According to PBE, a (010)-oriented surface of HfSnO4 in Cmmm (film 3.5 angstroms in thickness) has a work function of 5.9 eV.
At the LAK level, a neutral Al vacancy (site 2 of 3) in InAl5N6 in R3 (24-atom cell, from the pure elements) (remark: doubtful: it includes the strain energy of another functional's geometry) shows an E_f of 9.3 eV.
According to LDA, As substituting for Ge in Si3C2Ge in P21 (1 in 4) has a mean density of states in a window of roughly ±0.4 eV centred on E_F of 0.174 states/eV per atom.
According to HSE06, Y2ScAlN4 in R3m has a calculated lowest direct bandgap of 2.259 eV.
According to PBE+D3(BJ), Sb4S3Te3 in Cm has a calculated lowest direct bandgap of 0.249 eV.
According to HSE06@PBE, the (010) surface of Ga3PAs2 in Imm2 (6.0 Å film) has an electron affinity (EA) of 4.5 eV.
According to PBEsol, a (0001)-oriented surface of CoIr2 in P-3m1 (film 6.4 angstroms in thickness) has an average nearest-neighbor distance of 2.537 Å, a vertical distance between the film's topmost and bottommost nuclei of 4.035 Å and a shortest interatomic distance d_min of 2.537 Å.
At the optB88-vdW level, a (11-20)-oriented surface of TaNbC in P3m1 (film 6.3 angstroms in thickness) (remark: doubtful: it includes the strain energy of another functional's geometry) shows a surface energy per unit area of 3.5 J/m^2.
According to PBEsol, Sb substituting for Se (site 2 of 4) in Ta2MoWSe8 in Imm2 (12.5% Sb-doped) has a mean density of states in a window of roughly ±0.4 eV centred on E_F of 0.344 states/eV per atom.
At the PBE level, a neutral vacancy on the Ga sublattice in a sheet of InGa2Al3Te6 (calculated in a cell of 36 atoms) (remark: doubtful) shows an electron affinity (EA) of 5.2 eV.
According to r²SCAN+rVV10, a (110)-oriented surface of thortveitite-type yttrium disilicate (film 5.4 angstroms in thickness) has a surface energy per unit area of 1.4 J/m^2.
According to LDA, Hf4C3N in Pm-3m has a bulk elastic modulus of 279 GPa.
At the LDA level, a neutral Si vacancy in Ge3Si in P3m1 (36-atom cell) (remark: doubtful) shows a total spin moment m_s of the cell of 0.200 μ_B and a largest local magnetic moment (spin contribution) of 0.041 μ_B.
At the PBEsol level, Zr substituting for Ta (12-fold site) in Ta3B4 in Immm (1 of 15 replaced) shows a cell parameter a of 3.129 Å, a b-axis lattice constant of 3.290 Å, a c lattice constant of 14.00 Å, a ⟨d_NN⟩ (dopant site, 12-fold coordination) of 2.476 Å and a relative change in mean atomic volume of 0.800 %.
At the PBEsol level, AgCuCd in Imma shows a volume of 16 Å³ per atom.
At the PBEsol level, a (100)-oriented surface of SnSi2Ge3 in I-4m2 (6.1 Å slab, dangling bonds saturated with H) shows a nucleus-to-nucleus film thickness excluding hydrogen atoms of 4.140 Å and a smallest separation between two non-hydrogen atoms of 2.384 Å.
According to revPBE, a (110)-oriented surface of fcc copper (film 6.3 angstroms in thickness) (remark: doubtful) has a mean density of states in a window of roughly ±0.2 eV centred on E_F of 0.345 states/eV per atom.
At the HSE06@PBE level, a (11-20)-oriented surface of SnGeSe2 in R3m (film 8.2 angstroms in thickness) shows an electron affinity (EA) of 3.8 eV.
At the RPBE level, Zn substituting for Ga (site 2 of 2) in GaAlN2 in P3m1 (1 of 8 replaced) (remark: doubtful: it includes the strain energy of another functional's geometry) shows a substitutional energy of 2.0 eV.
At the r2SCAN level, MgY2NiCu in Cmmm (remark: doubtful: it includes the strain energy of another functional's geometry) shows a ΔE_f of -0.3 eV/atom.
At the r²SCAN+rVV10 level, NiO8ICl in R3 shows a cell parameter a of 4.927 Å, a c lattice constant of 21.43 Å, a calculated density of 3.859 g/cc, an average nearest-neighbor distance of 1.644 Å and an average layer-to-layer distance of 7.145 Å.
At the PBE+D3(BJ) level, hafnium diselenide in P-3m1 (with -3% equibiaxial strain applied parallel to (0001)) shows a cell parameter a of 3.604 Å and a c lattice constant of 6.144 Å. Experimentally, unstrained HfSe2 (1T, P-3m1) has a = 3.76 Å (single crystal, 20 K, electron diffraction in EELS spectrometer).
At the PBEsol level, Sn2Ge5Si5 in P1 shows a cell parameter a of 4.040 Å, a b-axis lattice constant of 8.116 Å and a c lattice constant of 9.029 Å.
At the MS2 level, a (001)-oriented surface of scheelite-type rubidium pertechnetate in I4_1/a (film 6.5 angstroms in thickness) shows an electron affinity (EA) of 3.7 eV.